Task: estimate the DFT (PBEsol) result for Ga2AlP2As (Imm2) (under biaxial strain of +1% in the (010) plane).
Answer: theoretical band gap 1.37 eV

Task: estimate the HSE06 hybrid DFT result for CaO2 (Pa-3).
Answer: theoretical band gap 5.55 eV

Task: estimate the DFT (PBEsol) result for CsMg4PAs2 (P4/mmm) (under biaxial strain of -2% in the (100) plane).
Answer: theoretical band gap 1.04 eV

Task: estimate the B3LYP result for coesite (silicon(IV) oxide) (under biaxial strain of +1% in the (010) plane).
Answer: theoretical band gap 7.95 eV
In experiments on unstrained SiO2 (quartz, P3121), the band gap is 9.0 eV (approximate).

Task: estimate the PBEsol+DMFT result for VNb (Cmmm).
Answer: theoretical band gap 0.00 eV

Q: What does DFT (PBEsol) give for RuGa2 (Fddd) (remark: doubtful: the gap is so narrow that the bands may be crossed or inverted)?
A: The theoretical band gap is 0.12 eV.
Measurements on it find a band gap of 0.36 eV (polycrystal, 95% dense, Arrhenius fit of resistivity above 500 K).

Task: estimate the r2SCAN meta-GGA result for NaLi2SbBr6 (R-3).
Answer: theoretical band gap 3.27 eV

Task: estimate the DFT (PBEsol) result for Y2CN2O2 (P-3m1) (-1.5% biaxial strain in the (0001) plane).
Answer: theoretical band gap 4.01 eV